First-principles data

We ran HISS on Ca2CdSbBi (space group Cmc21) and found that its calculated minimum vertical band gap is 0.773 eV and its harmonic mean of the directional hole effective masses is 0.146 m0.

We ran HISS+SOC on a sheet of AuTlBr4 (space group C2/m) (3 layers) and found that its calculated minimum vertical band gap is 2.184 eV.

We ran HSE06 on the (100) surface of MgZnO2 (space group P4/nmm) (9.0 Å film) and found that its calculated minimum vertical band gap is 2.425 eV. Experimentally, MgZnO2 (alloy, P63mc) has a band gap of 4.5 eV (film).

When the ordered Ba$_{0.8}$Ca$_{0.2}$Te (11$\bar{2}$0) surface (space group R$\bar{3}$m) (9.6 Å film) is calculated with HSE06, the calculated minimum vertical band gap is 2.467 eV.

We ran HISS on ThOHCl (space group R$\bar{3}$m) and found that its calculated minimum vertical band gap is 6.234 eV and its harmonic mean of the directional hole effective masses is 0.923 m0.

We ran HISS on the (111) face of cesium hexachlorocerate(IV) (space group Fm$\bar{3}$m) (6.1 Å film) and found that its calculated minimum vertical band gap is 4.042 eV.

We ran HSE12 on the AlIn$_{3}$N$_{3}$P (11$\bar{2}$0) surface (space group P3m1) (7.1 Å film) and found that its calculated minimum vertical band gap is 1.512 eV.

We ran HSE12 on Pb$_{2}$CaTe$_{3}$ (space group Immm) and found that its calculated minimum vertical band gap is 2.047 eV.

We ran PBEsol on the ScSbTe (100) surface (space group I4/mmm) (4.1 Å film) and found that its calculated minimum vertical band gap is 0.703 eV.

We ran HSE06+D3(BJ) on a sheet of InGa5Te4S2 (space group Cm) (1 layer) and found that its calculated minimum vertical band gap is 2.349 eV and its harmonic mean of the directional hole effective masses is 0.321 m0.

When the (010) surface of Ag2PdF4 (space group P21/c) (8.7 Å film) is calculated with LDA, the calculated minimum vertical band gap is 1.312 eV.

We ran HISS+SOC on Sr$_{2}$OTe (space group Cmcm) and found that its calculated minimum vertical band gap is 2.544 eV.